Computed values

Compound	Symmetry	System	Functional	Remark	Result	experiment
KScSe$_{2}$	#166	-	HISS	-	theoretical band gap 2.8 eV	-
Li2BrI	I-42d	(110) surface, 8.6 Å film	SevenNet-l3i5 (machine-learned potential)	-	surface energy γ 0.1 J/m²	-
germanium phosphide	-	Si$_{\mathrm{P}}$ in a sheet, 1 in every 24 substituted	N12	doubtful: a missing or small moment may come from starting with too little spin, or none	theoretical max. energy gap near E$_{F}$ 0.981 eV; theoretical ε(lowest unoccupied) − ε(highest occupied) 0.000 eV	-
Y$_{2}$PdGa$_{7}$	#115	Al$_{\mathrm{Ga}}$ (site 2 of 5), 1 in every 28 substituted	MACE-MPA-0 (machine-learned potential)	-	energy of substitution -0.1 eV	-
Ba$_{2}$YFe$_{3}$O$_{8}$	#123	-	DFT (PBEsol)	not the ground state	electronic density of states near the Fermi level (within about 0.4 eV) 0.399 states/eV per atom; spin polarization ratio near the Fermi energy -54.11 %; largest atomic spin magnetic moment 3.110 μB	ordered moment = 3.8 μB (for Fe, 10 K, neutron diffraction)
NbCrB$_{8}$	#12	-	RPA@r2SCAN	-	CrB$_{4}$–NbB$_{4}$ mixing energy (Immm endmembers as reference) 46.63 meV per atom	-
LaAuGa$_{2}$	#166	Ge$_{\mathrm{Ga}}$, 1 in every 16 substituted	HSE06 hybrid DFT	-	electronic density of states near the Fermi level (within about 0.4 eV) 0.363 states/eV per atom	-
Zr$_{2}$NiAl$_{8}$	#123	-	r2SCAN meta-GGA	-	electronic density of states near the Fermi level (within about 0.4 eV) 0.348 states/eV per atom	-
WAl$_{5}$	#182	Sb$_{\mathrm{W}}$, 1 in every 8 substituted	r2SCAN+SOC	-	electronic density of states near the Fermi level (within about 0.4 eV) 0.304 states/eV per atom	-
BaY2O4	Fd-3m	-	r2SCAN meta-GGA	-	unit-cell parameter a 9.956 Å	-
Ti$_{2}$Ni	#227	-	AM05	-	electronic density of states near the Fermi level (within about 0.4 eV) 1.472 states/eV per atom	-
TaPt$_{2}$SSe$_{5}$	#156	neutral V$_{\mathrm{Se}}$ (site 5 of 5), cell size N$_{atoms}$ = 36	mBEEF	-	electronic density of states near the Fermi level (within about 0.4 eV) 0.289 states/eV per atom	-
lead sesquioxide	#14	-	r2SCAN meta-GGA	-	cell volume per atom 16 Å³ per atom	volume = 15.28 Å³/atom (diffraction)
TaFe4Au	F-43m	neutral Ta vacancy, 24-atom cell, from the pure elements	optPBE-vdW	doubtful: it includes the strain energy of another functional's geometry	formation energy 3.5 eV	-
ordered FrBr$_{0.4}$I$_{0.6}$	#12	-	HSE06 hybrid DFT	-	shortest interatomic distance 3.789 Å	-
ScGe$_{3}$	#194	-	r2SCAN meta-GGA	-	formation energy from the elements -0.2 eV/atom	-